First-principles data

crystal  symmetry  method  atomic volume [Å³/atom]  measured
KCaSb  P4/nmm  r2SCAN+rVV10  38  -
Li$_{3}$VO$_{4}$  I-42m  r2SCAN+rVV10  10  Li3VO4 (Pmn21): volume 10.65 Å³/atom (diffraction)
LiMg$_{14}$InSeS$_{15}$  P2/m  HSE06  18  -
Ba$_{4}$Ga$_{6}$As$_{12}$Te  I-43m  r2SCAN+rVV10  25  -
Ti$_{2}$RuIr$_{2}$GeSi  Cc  r2SCAN  15  -
Cs2AuH2  R-3m  r2SCAN+rVV10  44  -
SrInVO$_{5}$  C2/c  r2SCAN  14  -
Ta$_{6}$Ga$_{2}$Ge$_{9}$As  C2  r2SCAN  16  -
RbTaCO  P4/nmm  r2SCAN  18  -
LuZr$_{2}$TaPbC$_{3}$  R-3m  r2SCAN  16  -
CsLaCo$_{2}$Ni$_{2}$As$_{4}$  P-4m2  r2SCAN  20  -
TiW$_{2}$N$_{3}$  R32  r2SCAN  10  -
Cs$_{2}$Na  P6$_{3}$/mmc  r2SCAN+rVV10  90  -
TiNb3WOsB4  Pm  r2SCAN  12  -
KCa$_{4}$P$_{2}$I$_{3}$  R-3m  r2SCAN  32  -
Pb$_{2}$MnO$_{4}$  P4$_{2}$/mbc  r2SCAN  15  Pb2MnO4 (P-421c): volume 14.98 Å³/atom (diffraction)
Si$_{40}$C$_{39}$  I-4  HSE06  10  -
Ge$_{5}$V$_{6}$O$_{25}$  R-3  r2SCAN  16  -
GeSb$_{2}$S$_{4}$  R-3m  r2SCAN+rVV10  23  -
NaBeP  P63/mmc  r2SCAN+rVV10  17  -
La$_{6}$Ce$_{3}$N$_{10}$  R-3m  r2SCAN  18  -
La$_{5}$Sn$_{4}$  Pnma  r2SCAN  34  volume 32.83 Å³/atom (diffraction)
IrMg6O30SbSn10  No. 8  HSE06  13  -
CdSeS  Pmn21  r2SCAN  24  -